crystal, space group, case, functional, calculated electronic band gap [eV], measured
InSbS2, No. 12, fixed InSbSe2 cell, sX-LDA, 0.57, -
ScTaPt4Ga2, P-6m2, at 6 GPa, r2SCAN+SOC, 0.00, -
Zr3S3Se2Te, P3m1, +1.6% biaxial strain in the (0001) plane, TM, 0.00, -
Ba2ScBiN6, No. 123, "ε = +2.4% along [110], all other strain components zero", HSE06, 0.00, -
Au2AgSb, P4/mmm, -, rMS-RPBEl, 0.00, -
Co2AlSi2, No. 164, ε_biax = -1% in the (0001) plane, HLE17, 0.00, -
LiGaS2, No. 38, -, PBEsol, 0.15, "LiGaS2 (Pna21): optical gap 4.02 eV (at 80 K, from a Tauc plot of absorption, on a single crystal)"
Ti2Si2O7, C2/m, "+2.25% uniaxial strain along [010], other dimensions held", MS-B86bl, 0.00, -
Hf4MnFe3, P4/mmm, at 8 GPa, r2SCAN, 0.00, -
VFe2C, No. 33, -0.75% [100] uniaxial strain, PBEsol, 0.00, -
C4H12Cl2CoN20, No. 104, external pressure of 4 GPa, HSE06, 4.19, -
Be2SnPbAs4, No. 82, external pressure of 4 GPa, HSE06, 0.53, -